First-principles data

Within HSE06@PBE, Ta2O5 in Pbam is found to have a theoretical bandgap energy of 4.80 eV. In the lab, Ta2O5 (phase not stated) shows a band gap of 3.9 eV.
Within r2SCAN, ordered ZnSe0.5Te0.5 in R3m (-3% (0001) biaxial strain) is found to have a theoretical bandgap energy of 0.91 eV. Experiment gives unstrained ZnSe0.5Te0.5 (alloy, F-43m) a band gap of 2.3 eV.
NaLiNb2O6 in R3 was studied in PBE0@PBE, where its theoretical bandgap energy equals 5.76 eV.
Within PBEsol, KScPb2O6 in Amm2 (under an applied pressure of 8 GPa) is found to have a theoretical bandgap energy of 0.00 eV.
Bi2ScAlO6 in P-6m2 was studied in r2SCAN, where its theoretical bandgap energy equals 1.59 eV.
Within PBE, VPt3Se8 in P2/m is found to have a theoretical bandgap energy of 0.00 eV.
ordered Hf0.5Zr0.5O2 in I41/a was studied in mBJ, where its theoretical bandgap energy equals 5.51 eV.
SnZnTe2 in P4/mmm was studied in PBEsol, where its theoretical bandgap energy equals 0.00 eV.
Within HSE06, a sheet of W2Se3S (+1% biaxial strain in its plane) is found to have a theoretical bandgap energy of 2.13 eV.
Within HSE03, AgTaO3 in R-3c is found to have a theoretical bandgap energy of 2.92 eV.
Within PBEsol, TaVS5 in I4mm (under an applied pressure of 6 GPa) is found to have a theoretical bandgap energy of 0.00 eV.
Within r2SCAN, ordered PbS0.5Se0.5 in R-3m (cell parameters taken from Hg2SSe) is found to have a theoretical bandgap energy of 0.00 eV. As measured, unstrained PbS0.5Se0.5 (alloy, Fm-3m) has a band gap of 0.33 eV (300 K).
A two-dimensional (2D) nanosheet of ordered MoS1.5Se0.5 was studied in PBE, where its theoretical bandgap energy equals 1.56 eV.
Within LDA, Ba2SrTi3O9 in Pm (+1.2% (001) biaxial strain) is found to have a theoretical bandgap energy of 1.72 eV.
Within PBEsol+D3(BJ), Li4SrN2 in I41/amd (-1.5% (001) biaxial strain) is found to have a theoretical bandgap energy of 1.01 eV.
PbTiO3 in Pm-3m was studied in LDA+SOC, where its theoretical bandgap energy equals 1.49 eV.
SnSi5C6 in P3m1 was studied in GW (G0W0 from PBEsol), where its theoretical bandgap energy equals 1.41 eV.
Within rSCAN, GaTa in Cmmm (-1.5% axial strain in the [010] direction) is found to have a theoretical bandgap energy of 0.00 eV.
LuAlHfO5 in Amm2 (under an applied pressure of 4 GPa) was studied in HSE06@PBE, where its theoretical bandgap energy equals 5.68 eV.
MgGe2SiO5 in P3m1 was studied in LDA, where its theoretical bandgap energy equals 0.30 eV.
Na2SeO4 in Fddd (+2.4% uniaxial strain along [001]) was studied in HSE06, where its theoretical bandgap energy equals 5.23 eV.
Within GFN1-xTB (tight binding), 2H-WSe2 in P63/mmc (under an applied pressure of 1.5 GPa) is found to have a theoretical bandgap energy of 1.16 eV. Experimentally, WSe2 (layer-type, P63/mmc) at ambient pressure has a band gap of 1.2 eV.
Within PBE+D3(BJ), ordered Ge0.5Si0.5O2 in Ima2 (under an applied pressure of 3 GPa) is found to have a theoretical bandgap energy of 4.00 eV.
Within GW (G0W0 from PBE), hexagonal GaP (-0.5% axial strain in the [11-20] direction) is found to have a theoretical bandgap energy of 2.07 eV. Measurements on GaP (P63mc) find a band gap of 2.19 eV (nanostructure, film, 10 K, photoluminescence excitation).